Calculated properties

| Crystal | Space group | System | Theory | Remark | Result | observed |
|---|---|---|---|---|---|---|
| AuNi2Sn | Amm2, orthorhombic | - | PW91 | - | N(E) within ~0.2 eV of EF 0.734 states/eV per atom | - |
| Mg3ZnS4 | P-6m2, hexagonal | - | SevenNet-l3i5 (machine-learned potential) | - | volume 20.8 Å³/atom | - |
| tetragonal PbTiO3 | - | - | DFT-r2SCAN | doubtful | electron effective mass 1.01 m_0 | - |
| BAlAsSb | Pmm2 | - | DFT-PBEsol | - | lowest ω_opt(Γ) (< 0 if imaginary) 65.80 cm-1 | - |
| Si2SeCTe5 | P3m1, trigonal | at 4 GPa | rev-vdW-DF2 | doubtful: the cell's symmetry or starting geometry may have kept it from a lower structure | volume 22.2 Å³/atom | - |
| HfZr3S8 | Amm2, orthorhombic | - | SevenNet-0 (machine-learned potential) | - | polycrystalline shear modulus in the Voigt-Reuss-Hill approximation 19.38 GPa; Hill Young's modulus EH 55.08 GPa; Hill-averaged Poisson ratio 0.421; polycrystalline longitudinal elastic wave velocity vl 5.468 km s⁻¹; polycrystalline shear wave velocity 2.023 km s⁻¹; elastic Debye temperature θD 249.0 K | - |
| CsSnBr2I | Amm2 | - | DFT-PBEsol | - | ΔHf -1.28 eV atom⁻¹ | - |
| GaAlP2 | Pmn21, orthorhombic | -3% biaxial strain in the (001) plane | PET-OMAD-S+D3(BJ) (machine-learned potential) | - | volume 19.2 Å³/atom | - |
| TaNb3N4 | P-6m2, hexagonal | - | DFT-r2SCAN | - | N(E) within ~0.4 eV of EF 0.082 states/eV per atom; energy relative to the ordered Fmm2 structure -1.036 meV per atom | - |
| Sc2Ge2Te5 | P-3m1 | -1% biaxial strain in the (11-20) plane | r2SCAN+rVV10 | - | cell parameter a 4.145 Å; length of lattice vector c 16.91 Å; mass per unit volume 5.719 g/cm^3; average nearest-neighbour interatomic distance 2.893 Å; minimum first-shell distance around Sc 2.829 Å; longest Sc–X distance (X = first-shell neighbor) 3.074 Å | - |
| Ta2SiTe2 | - | nanosheet | DFT (LDA) | - | theoretical band-gap energy 0.00 eV | - |
| SrLaAlO4 | I4mm, tetragonal | - | r2SCAN+rVV10 | - | volume 12.6 Å³/atom | - |
| PdSbI | Pca21, orthorhombic | -1.5% biaxial strain in the (001) plane | PBE+D3(BJ) | - | N(E) within ~0.4 eV of EF 0.516 states/eV per atom; total energy per atom referenced to zero strain 2.648 meV per atom; direction-averaged in-plane stress σip (positive for tension) -1.263 GPa | - |
| InGaN2 | P-4m2, tetragonal | -3% biaxial strain in the (001) plane | SevenNet-0 (machine-learned potential) | without LO-TO splitting | maximum zone-center phonon frequency (no LO-TO splitting) 615 cm-1 | - |
| PtSe2 | - | sheet, -1% biaxial strain in its plane | DFT-PBE | - | CBM depth below vacuum 4.31 eV | - |
| Sr2HfRuO6 | C2/m, monoclinic | +1% biaxial strain in the (100) plane | DFT-PBEsol | - | cell parameter a 9.747 Å; unit-cell parameter b 5.683 Å; length of lattice vector c 5.729 Å; mass per unit volume 7.107 g/cm^3; average nearest-neighbour interatomic distance 2.105 Å; minimum first-shell distance around O 1.965 Å | - |
| AgCuSe | Cmcm | at 10 GPa | DFT-PBEsol | - | mass per unit volume 9.228 g/cm^3; average nearest-neighbour interatomic distance 2.586 Å; minimum first-shell distance around Cu 2.457 Å; longest Cu–X distance (X = first-shell neighbor) 2.457 Å; volumetric change -21.92 % | AgCuSe (eucairite) at ambient pressure: density 7.887 g/cm³ (X-ray density) |
| In3Ga4AlAs8 | Pm, monoclinic | - | PET-OMat-S (machine-learned potential) | - | incompressibility 55 GPa | - |
| Ba2MgIrO6 | Fm-3m, cubic | - | PW91 | - | theoretical band-gap energy 0.00 eV | - |
| MnFePdNi5 | P4/mmm, tetragonal | - | MACE-MPA-0 (machine-learned potential) | - | volume 12.0 Å³/atom | - |
| In2SiF6 | Fm-3m, cubic | - | DFT-r2SCAN | - | electron effective mass 0.53 m_0 | - |
| hcp Cu | - | - | DFT-PBEsol | - | elastic stiffness constant C13 101.8 GPa; elastic stiffness constant C33 293.7 GPa; elastic stiffness constant C44 48.58 GPa | - |
| PdMnSi | P-62m, hexagonal | - | r2SCAN+rVV10 | - | magnetic moment 1.00 μB per atom | - |
| Cr4S3Se3 | R3, rhombohedral | +0.8% uniaxial strain along [0001] | DFT-PBEsol | - | volume 17.1 Å³/atom | - |
| Li3Ag | Fm-3m, cubic | - | DFT-PBE | - | mass per unit volume 3.176 g/cm^3; average nearest-neighbour interatomic distance 2.796 Å; cell parameter a 6.456 Å; avg. NN distance at the Ag site (8 neighbors) 2.796 Å | a = 6.515 Å (X-ray powder diffraction) |
| α-LiFeO2-type LiInO2 | - | -2% uniaxial strain along [001] | DFT-PBEsol | - | theoretical band-gap energy 2.01 eV | unstrained LiInO2 (tetragonal, I41/amd): band gap 4.0 eV (powder, UV-vis diffuse reflectance) |
| MnCoNiPb | F-43m, cubic | - | SevenNet-l3i5 (machine-learned potential) | - | polycrystalline shear modulus in the Voigt-Reuss-Hill approximation 32.11 GPa; Hill Young's modulus EH 88.80 GPa; elastic stiffness constant C11 138.7 GPa; elastic stiffness constant C12 120.1 GPa; elastic stiffness constant C44 68.71 GPa; Hill-averaged Poisson ratio 0.383 | - |
| Ti2Te3 | P-31c | +1.6% uniaxial strain along [0001], other dimensions held | DFT-r2SCAN | - | N(E) within ~0.4 eV of EF 0.766 states/eV per atom; total energy per atom referenced to zero strain 1.547 meV per atom; uniaxial stress (tension positive) 1.389 GPa | - |
| Sn3SiC4 | P-43m | - | DFT-r2SCAN | - | ΔHf 0.50 eV atom⁻¹ | - |
| NbW3S7Se | P3m1, trigonal | - | DFT (LDA) | - | N(E) within ~0.4 eV of EF 0.205 states/eV per atom | - |
| Sr2SnS4 | Ama2 | +1% uniaxial strain along [100] | DFT-r2SCAN | - | longest S–X distance (X = first-shell neighbor) 2.425 Å; average transverse strain -0.334 % | - |
| TlNaF2 | R-3m | - | WC | - | theoretical direct band gap 2.818 eV | - |